Computed values

[PBE+D3(BJ)] trigonal ordered In0.5Al0.5N (space group #156): electron effective mass = 0.15 m_e
[DFT (r2SCAN)] Sb2Te3, two-dimensional crystal: ionization potential = 5.1 eV
[PBE+U] orthorhombic In3Mn2CoO9 (space group #36): lattice constant a = 10.31 Å, lattice constant b = 5.950 Å, lattice constant c = 11.63 Å
[PET-MAD-S 1.6 (machine-learned potential)] MoS2, two-dimensional crystal (remark: without LO-TO splitting): highest zone-center phonon = 434 cm-1
[PET-OMat-S (machine-learned potential)] monoclinic Zr2TaMoC4 (space group #12): shear modulus (Hill average) = 178.9 GPa, Young's modulus (Hill average) = 438.8 GPa, Poisson's ratio (Hill average) = 0.226, longitudinal speed of sound in a polycrystal = 7.526 km/s, transverse speed of sound in a polycrystal = 4.477 km/s, elastic Debye temperature = 648.2 K
[WC] 4H-Ag (space group #194), initialized in the P63/mmc phase (remark: doubtful: it includes the strain energy of another functional's geometry): energy relative to the hcp structure = -3.92 meV/atom
[DFT-PBE] monoclinic ordered Ge0.25Si0.75 (space group #10): shortest distance from Si to its first shell of neighbours = 2.344 Å, longest distance from Si to its first shell of neighbours = 2.439 Å
[WC] tetragonal Ni5Zn2Al3 (space group #123), (100) plane strained biaxially by +2%, remaining dimensions unchanged: density of states within about 0.2 eV of the Fermi level = 0.519 states/eV per atom
[DFT-PBEsol] HfZrN2 (space group Pmmn) (remark: doubtful: it includes the strain energy of another functional's geometry): formation energy = -1.9 eV/atom
[SCAN] tetragonal Ti3SnS8 (space group #115), at 20 GPa: calculated band gap = 0.2 eV
[MACE-MPA-0 (machine-learned potential)] monoclinic BaSc2ZrO6 (space group #14): bulk modulus = 98 GPa
[rev-vdW-DF2] GeSc2Se4, two-dimensional crystal, ε_biax = +0.75% in plane (remark: doubtful): ionization potential = 5.2 eV
[DFT-PBE] orthorhombic Co3NiSn2 (space group #38): density of states within about 0.2 eV of the Fermi level = 1.187 states/eV per atom, spin polarisation near the Fermi level = -54.87 %, largest spin moment on one atom = 0.989 μB
[DFT-PBEsol] Mn5Si3 (space group P63/mcm), -1% uniaxial strain along [11-20]: volume = 11 Å³/atom [measured: unstrained Mn5Si3 (P63/mcm): volume 12.38 Å³/atom (diffraction)]
[DFT-PBE] cubic ZnHF (space group #216): formation energy = -0.8 eV/atom
[DFT (LDA)] rhombohedral Mg2SbBr (space group #160): volume = 31 Å³/atom